ScZr3MoTc7 (Pmm2); r²SCAN; bulk modulus B: 203 GPa
Zn5SeS4 (I-4m2); HSE06; calculated Eg^dir: 3.05 eV; calculated SOC-corrected band gap: 2.97 eV
SrCuGa3 (I4mm); LDA; density: 6.50 g/cm^3; energy above the lowest-energy combination of other phases: -9 meV per atom; DOS at EF: 0.34 per eV per atom
LiPd2Be15 (P3m1); r²SCAN; E_f: -0.19 eV atom⁻¹
Sn3Te2Se (Pnma); r²SCAN; V/N: 32.0 Å^3/atom
TeSe (C2/m); r2SCAN+rVV10; energy width of the hyperbolic regime: 0.00 eV; C* (CIE L*C*h): 1; perceptual lightness L*: 95; a* (redness/greenness): 0.00; CIE b*: 1; minimum principal-axis plasma energy ħω_p,min: 6.59 eV
TaBe3 (R-3m); r²SCAN; magnetic moment per atom: 0.00 μB per atom
Tb12P3Se10 (R3), wavelength: 555, thickness: 200; r²SCAN; polarization-dependent reflectance difference (555 nm): 4 points
Sc3MgIr4 (Im-3m); r2SCAN, with independent particles; imaginary refractive index k of the film at 365 nm: 1.51; n_film(365 nm): 2.71
YHfTaO6 (P312); r2SCANh; magnetic moment per atom: 0.00 μB per atom
Li3InP2 (Cmce); HSE06; calculated band gap: 1.92 eV [experiment: Li3InP2 (I41/acd): band gap = 1.99 eV (powder, UV-Vis reflectance)]
Ni2Al2Ge2O9 (P-3c1); r2SCAN+U; V/N: 9.2 Å^3/atom
Si19As4 (10-10) surface (P3m1); r²SCAN (remark: may be polar); γ_surf: 1.39 J m⁻²
Ca2CuO3 (Immm); r2SCAN+U+rVV10; V/N: 12.3 Å^3/atom [experiment: volume = 12.56 Å³/atom (diffraction)]
K2CuNpO6 (I4/m); r2SCAN+U; bulk modulus B: 58 GPa
NaMgCl3 (Pnma); DD-RSH-CAM; calculated band gap: 8.53 eV
Sr3Se8 (P2_1/c), temperature: 300; Boltzmann equation in PET-MAD, on a structure that the potential relaxed and DFT didn't; mode-averaged relative phonon linewidth ⟨Γ/ω⟩ (MLFF + BTE, 300 K): 12.39 %
AgZnInF6 (R3); r2SCAN+rVV10; V/N: 14.0 Å^3/atom
GeSiAs2 (Cm); r²SCAN (remark: without LO-TO splitting); highest Γ-point phonon frequency: 428 cm-1
monoclinic zinc metasilicate pyroxene; r²SCAN; shear elastic modulus: 52 GPa; elastic modulus: 130 GPa
KPrSnTe3 (P3m1); r2SCAN+rVV10 (remark: 4f moments left out); magnetic moment per atom: 0.00 μB per atom
Ca9Pd (P-31m); r²SCAN; shear elastic modulus: 10 GPa; elastic modulus: 26 GPa
NaLiMo2O2Br2F8 (P-1), scheme: MBD-FI, parts: layers; HSE06+TS (remark: unreliable with an alkali metal); exfoliation energy from HSE06 with the Tkatchenko–Scheffler correction: 14.8 meV Å⁻²
InGaSe3 (Cm), bands: hse06, direction: fastest, kelvin: 300, field: 100, length: 50; ensemble Monte Carlo (on r2SCAN's valleys corrected by HSE06); average electron velocity over the first 50 nm at 100 kV/cm: 3.11 10⁷ cm/s; μe along the field (Monte Carlo): 660 cm² V⁻¹ s⁻¹